First-principles data

When Sr2RuCoSi2 (space group P-4m2) is calculated with HSE12s, the average volume per atom is 24 Å3/atom.
When TiP2S6 (space group R3) is calculated with HSE06+D3, the average volume per atom is 23 Å3/atom. Experimentally, TiP2S6 (Fdd2) has a volume of 24.13 Å³/atom (diffraction).
When Ti3TaMn2 (space group P4/mmm) is calculated with DFT (r2SCAN), the average volume per atom is 15 Å3/atom.
When Sr2Bi2O2S3 (space group C2/m) is calculated with MACE-MPA-0 (machine-learned potential), the average volume per atom is 24 Å3/atom.
When ZrAg2Sn (space group Fm-3m) is calculated with MACE-MPA-0 (machine-learned potential), the average volume per atom is 20 Å3/atom.
We ran SevenNet-l3i5 (machine-learned potential) on ScMnPt2 (space group I4/mmm) and found that its average volume per atom is 16 Å3/atom.
We ran hybrid DFT (HSE06) on BaRuP (space group P4/nmm) and found that its average volume per atom is 27 Å3/atom.
We ran DFT (r2SCAN) on YScTaNbO8 (space group P2) and found that its average volume per atom is 12 Å3/atom.